Benchmark for C-type VP3O9

Volume: experiment: 12.14 Å³/atom (diffraction) | calculated: r²SCAN+U 12.28 Å³/atom